Computed values

DFT-r2SCAN predicts that NbO(PO4) (space group P4/n) has a volume of 12.1 Å³ per atom. In the lab, NbO(PO4) (P4/n) shows a volume of 11.97 Å³/atom (298 K, diffraction).
DFT-r2SCAN predicts that Pt1 Ru1 Zr4 (space group I422) (wavelength: 633, thickness: 10) has a yellowness b* of 2, a chroma C* of 2, a share of sunlight that a flat surface absorbs of 38 %, a transmittance of daylight through a film 10 nm thick of 19 %, a width of the hyperbolic range of photon energy of 0.00 eV and a contrast of the reflectance between polarisations at 633 nm of 1 points.
DFT-r2SCAN predicts that Mg1 S2 (space group Pa$\bar{3}$) has a computed least direct gap of 2.92 eV.
DFT-r2SCAN gives B1 InP a formation energy of -0.10 eV per atom. Measurements on InP (F-43m) find a formation enthalpy of -0.39 eV/atom (298 K, thermochemical tables).
r²SCAN+rVV10 predicts that defect chalcopyrite CdGa$_{2}$S$_{4}$ has a density of 4.03 g/cm³, an energy above competing phases of -30 meV/atom and a cohesive energy of 3.66 eV/atom. In experiments on it, the density is 4.03 g/cm³ (defect chalcopyrite).
DFT-r2SCAN gives Ir1 O4 Rh1 (space group Pmn2$_{1}$) a width of the hyperbolic range of photon energy of 0.00 eV, a chroma C* of 13, a lightness L* of 52, a redness a* of 3, a yellowness b* of -13 and a least plasma energy over polarisations of 2.99 eV.
DFT-HSE06 predicts that BeGeN2 (space group Pmc21) has a computed least direct gap of 4.86 eV, a density of 4.99 g/cm³ and an energy above competing phases of -152 meV/atom. When it is measured, the band gap is 4.9 eV (powder, diffuse reflectance).
DFT-HSE06 predicts that F1 O5 Ti2 Y1 (space group Cm) has a computed least direct gap of 5.12 eV.